Benchmark for AgHg2PO4 (Pbam)

Volume
- calculated, r2SCAN: 15.63 Å³/atom
- expt.: 15.33 Å³/atom (diffraction)